r2SCAN predicts that a random alloy of ZnO0.923S0.077 [F-43m] has a V/N of 12.3 A^3/atom.
r²SCAN+rVV10 predicts that ZnCaBa [Cmcm, no. 63] has a V/N of 38.1 A^3/atom.
r²SCAN+rVV10 predicts that InAsSe [Pnma, no. 62] has a V/N of 26.8 A^3/atom.
r2SCAN predicts that a random alloy of Mn0.5Sc0.5Ni [Pm-3m] has a V/N of 13.9 A^3/atom.
r²SCAN+rVV10 gives a random solid solution of Ga₀.₁₂₅B₀.₈₇₅N [P6₃/mmc, no. 194] (remark: The cell didn't keep the structure that is given, since its atoms moved up to 1.2 Å from their sites, so its values are those of a distorted form) a V/N of 10.1 A^3/atom.
r2SCAN predicts that a random solid solution of Mo₀.₃₇₅Sc₀.₆₂₅N [Fm3̄m, no. 225] has a V/N of 10.8 A^3/atom.
r2SCAN predicts that TiRh4Zn2Al [P4/mmm] has a V/N of 13.5 A^3/atom.
r2SCAN gives a random solid solution of Mg₀.₂₅Zr₀.₇₅ [P6₃/mmc, no. 194] a V/N of 23.0 A^3/atom.
r2SCAN gives a random solid solution of AgRh₀.₇₆₇In₀.₂₃₃O₂ [R3̄m, no. 166] a V/N of 13.2 A^3/atom.
r2SCAN gives a random solid solution of Ca₃GeO₀.₅N₀.₅ [Pm3̄m, no. 221] a V/N of 21.4 A^3/atom.
r²SCAN+rVV10 predicts that GeSb₄S₇ [P2₁/m, no. 11] has a V/N of 24.3 A^3/atom.
r²SCAN+rVV10 gives Sn2TeSe3 [Pm] a V/N of 28.0 A^3/atom.
In the lab, MoSCl3 (C2/c) shows a volume of 23.46 Å³/atom (293 K, diffraction). r²SCAN+U+rVV10 predicts that MoSCl₃ [C2/c, no. 15] has a V/N of 24.0 A^3/atom.
r²SCAN+rVV10 gives a random alloy of MoS1.5Te0.5 [P63/mmc] a V/N of 20.4 A^3/atom.
r²SCAN+rVV10 predicts that a random alloy of Ge0.622Cd0.378Te [R3m] has a V/N of 27.3 A^3/atom.
r²SCAN+rVV10 predicts that a random alloy of Bi2Ge0.5Mn0.5Te4 [R-3m] has a V/N of 32.1 A^3/atom.
r²SCAN+rVV10 gives BaSe₂F₁₀ [C2/c, no. 15] a V/N of 13.9 A^3/atom.
Experiment gives VO2 (P21/c) a volume of 9.79 Å³/atom (diffraction). r2SCAN gives vanadium dioxide [Pbca, no. 61] a V/N of 10.2 A^3/atom.
r²SCAN+rVV10 predicts that TaCsH₂Cl₈ [P1̄, no. 2] has a V/N of 25.0 A^3/atom.
When VOF3 (P21/c) is measured, the volume is 13.02 Å³/atom (183 K, diffraction). r²SCAN+rVV10 predicts that vanadium oxytrifluoride [P2₁/c, no. 14] has a V/N of 11.8 A^3/atom.
r²SCAN+U gives a random solid solution of LuNi₀.₆₂₅V₀.₃₇₅O₃ [Pnma, no. 62] a V/N of 10.7 A^3/atom.
r2SCAN gives Be2SnGeAs4 [I-4] a V/N of 21.0 A^3/atom.
r2SCAN predicts that a random alloy of BaZr0.5Nb0.5O3 [Pm-3m] has a V/N of 14.3 A^3/atom.
As measured, AgHgSI (Pmma) has a volume of 29.06 Å³/atom (diffraction). r²SCAN+rVV10 gives AgHgSI [Pmma] a V/N of 28.7 A^3/atom.